Calculated properties

| formula | symmetry | system | lab value | functional | remark | calculated band gap E$_{g}$ [eV] |
|---|---|---|---|---|---|---|
| NiCo$_{3}$Se$_{8}$ | C2/m | - | - | HSE | - | 0.00 |
| ZnTiO3 | P-1 | (010) surface, 9.7 Å film | bulk ZnTiO3 (R-3): band gap 3.06 eV | DFT-LDA | - | 3.10 |
| SnPd$_{2}$SrP | Fmm2 | - | - | SOGGA | - | 0.00 |
| AlCo$_{2}$Zr$_{2}$ (100) surface | P4/mbm | d$_{slab}$ = 10.3 Å | - | SOGGA | - | 0.00 |
| ordered Al$_{0.5}$In$_{0.5}$N | Cm | - | Al0.5In0.5N (alloy, wurtzite, P63mc): optical gap 2.56 eV (film, sputtered on sapphire, degenerate n-type 10^20-10^21 cm-3, Burstein-Moss shifted) | HSE | - | 1.72 |
| Ta$_{2}$Hf$_{2}$C$_{3}$ (11-20) surface | R3m | d$_{slab}$ = 8.0 Å | - | HSE | - | 0.00 |
| CsH$_{2}$N (010) surface | P2$_{1}$/m | d$_{slab}$ = 10.4 Å | - | HSE | - | 2.76 |
| Al$_{3}$CuIr$_{4}$ | Fmmm | - | - | HISS | - | 0.00 |
| In$_{2}$Ni$_{2}$Ca (100) surface | I4/mmm | d$_{slab}$ = 4.3 Å | - | HSE | - | 0.00 |
| SnHgS (010) surface | P2$_{1}$/m | d$_{slab}$ = 6.0 Å | - | HSEsol | - | 1.23 |
| InSe$_{2}$ | C2/m | - | - | HSE03 | - | 0.76 |
| AlWO$_{4}$ (001) surface | P2$_{1}$/c | d$_{slab}$ = 10.0 Å | - | GGA-PBEsol | - | 0.00 |
| BiNa$_{3}$O$_{4}$ (110) surface | P2/c | d$_{slab}$ = 8.5 Å | bulk BiNa3O4 (monoclinic, P2/c): band gap 2.61 eV (powder) | GGA-PBEsol | doubtful: the gap is so narrow that the bands may be crossed or inverted | 0.04 |
| PtCaGeSi$_{2}$ (100) surface | I4mm | d$_{slab}$ = 12.8 Å | - | r2SCAN+SOC | - | 0.00 |
| anti-K2NiF4-type Sr$_{4}$Sb$_{2}$O | - | - | - | M06-SX | - | 1.59 |
| RuPbTeO$_{6}$ (11-20) surface | P312 | d$_{slab}$ = 10.5 Å | - | HSE | - | 1.03 |